Q: What does revTPSS give for tetragonal SiIn (I-4m2, no. 119)?
A: The near-Fermi-level density of states (DOS, window half-width ≈ 0.2 eV) is 0.469 states/eV per atom and the mean magnitude of the group velocity on the Fermi surface is 10.45 10⁵ m/s.

Task: estimate the PBE+D3(BJ) result for WMoTe4 (Pm) (-3% biaxial strain in the (001) plane, other dimensions held).
Answer: average distance from each atom to its closest neighbor 2.716 angstrom, shortest Mo nearest-neighbour distance 2.683 angstrom and distance from Mo to its farthest first-shell neighbor 2.794 angstrom

Task: estimate the PET-MAD-S 1.6 (machine-learned potential) result for pre-perovskite PbTiO3.
Answer: cell volume per atom 15 A^3/atom
In the lab, PbTiO3 (I4/m) shows a volume of 14.65 Å³/atom (293 K, diffraction).

Task: estimate the PBE result for an atomically thin sheet of HfSn2Te3S2Se (in-plane strain: +1%, biaxial).
Answer: average distance from each atom to its closest neighbor 2.690 angstrom, out-of-plane distance between the outermost atoms 3.522 angstrom, shortest Sn nearest-neighbour distance 2.601 angstrom and distance from Sn to its farthest first-shell neighbor 3.140 angstrom

Q: What does PBEsol give for beta-Si3N4 (P6_3/m, no. 176) (uniaxial [11-20] strain of +2.4%)?
A: The cell volume per atom is 11 A^3/atom.
In the lab, unstrained Si3N4 (P63/m) shows a volume of 10.39 Å³/atom (150 K, diffraction).

Task: estimate the PBE result for rhombohedral ordered Hg0.2Zn0.8S (R3m, no. 160).
Answer: conduction-band effective mass 0.14 mₑ

Task: estimate the PBE+D3(BJ) result for MgCdAlGa3O8 (R3m).
Answer: computed VBM–CBM gap 2.6 eV

Task: estimate the PBE result for karrooite (MgTi2O5) (Cmcm, no. 63) (-2% biaxial strain parallel to (100)).
Answer: computed VBM–CBM gap 2.7 eV
Experiment gives unstrained MgTi2O5 (Cmcm) a band gap of 3.6 eV (298 K).

Q: What does HSE06@PBE give for orthorhombic Sr2Pb2O3S (Fmm2, no. 42) (+1.6% biaxial strain parallel to (001))?
A: The computed minimum direct energy gap is 1.089 eV.

Task: estimate the SevenNet-0 (machine-learned potential) result for tetragonal perovskite SrRuO3 (I4/mcm, no. 140) (uniaxial [100] strain of +1.2%).
Answer: strain energy 0.656 meV atom⁻¹ and axial stress under uniaxial loading (tensile positive) 1.402 GPa

Q: What does LDA give for tetragonal TeMoSe6 (P4/mmm, no. 123)?
A: The computed VBM–CBM gap is 0.0 eV.

Task: estimate the rev-vdW-DF2 result for trigonal W2Sn3S5Se5 (P3m1, no. 156).
Answer: heat of formation -0.4 eV per atom

Task: estimate the PBE result for Ni4Hg3Sn3 (P2/m) (+1.5% biaxial strain in the (001) plane, other dimensions held).
Answer: average distance from each atom to its closest neighbor 2.684 angstrom, shortest Ni nearest-neighbour distance 2.671 angstrom and distance from Ni to its farthest first-shell neighbor 3.025 angstrom

Q: What does SevenNet-l3i5 (machine-learned potential) give for rhombohedral ScY2Al2N5 (R3m, no. 160)?
A: The cell volume per atom is 14 A^3/atom.

Q: What does SCAN give for monoclinic In2GeSiO7 (Cm, no. 8) (remark: doubtful: it includes the strain energy of another functional's geometry)?
A: The heat of formation is -2.2 eV per atom.

Q: What does GFN1-xTB (tight binding) give for orthorhombic Ga2AlAs3 (Imm2, no. 44) (-0.8% biaxial strain parallel to (001))?
A: The min. optical phonon freq. at Γ (imag. as negative) is 59.09 1/cm.

Q: What does r²SCAN give for A15 Mo3Si?
A: The heat of formation is -0.3 eV per atom.
Experiment gives it a formation enthalpy of -118.4 kJ/mol (298 K, thermochemical tables).

Task: estimate the PBEsol result for B4NPSb2 (R3m).
Answer: near-Fermi-level density of states (DOS, window half-width ≈ 0.2 eV) 0.128 states/eV per atom

Task: estimate the PW91 result for an atomically thin sheet of Sn3GeSSe7.
Answer: computed minimum direct energy gap 0.592 eV

Task: estimate the PBEsol result for tetragonal Cu2AlSe2 (I4/mmm, no. 139).
Answer: computed VBM–CBM gap 0.0 eV

Q: What does r2SCAN+D3(BJ) give for 1T-HfSe2 (under an applied pressure of 1 GPa)?
A: The cell volume per atom is 24 A^3/atom.

Task: estimate the HSE06 result for hexagonal ordered AlTe0.5Se0.5 (P-6m2, no. 187) (+1.5% [11-20]/[0001] shear strain).
Answer: computed VBM–CBM gap 1.4 eV

Q: What does SevenNet-l3i5 (machine-learned potential) give for rhombohedral LiScO2 (R-3m, no. 166)?
A: The isotropic shear modulus μ (Hill approximation) is 56.95 GPa, the modulus of elasticity (Hill average) is 146.7 GPa, the largest normal-mode wavenumber at the simulation cell's Brillouin-zone center is 550.6 1/cm, the Voigt-Reuss-Hill Poisson ratio ν_VRH is 0.288, the longitudinal acoustic velocity (polycrystalline average) is 7.569 km s⁻¹ and the isotropic aggregate V_S is 4.130 km s⁻¹.

Q: What does r²SCAN give for ScVTe4 (P-6m2)?
A: The magnetic moment per atom is 0.2 Bohr magnetons per atom.